Computed values

CuNi4Sc in F-43m, no. 216 by MACE-MPA-0 (machine-learned potential) → average volume per atom 12.7 Å3/atom
InCu in P63/mmc, no. 194, +1.5% [1-100] uniaxial strain by r2SCAN+D3(BJ) → electronic DOS in a window of about ±0.2 eV centered on the Fermi energy 0.418 states/eV per atom, mean Fermi speed 10.58 10⁵ m/s, E(ε) − E(0) 0.588 meV atom⁻¹, uniaxial stress (tension positive) 0.599 GPa
Cd6S5Te in P3m1, no. 156 by r²SCAN → calculated direct band gap 0.245 eV
NaCl-type zirconium monophosphide by PBEsol → average volume per atom 17.9 Å3/atom; vs lab value: volume 18.30 Å³/atom (diffraction)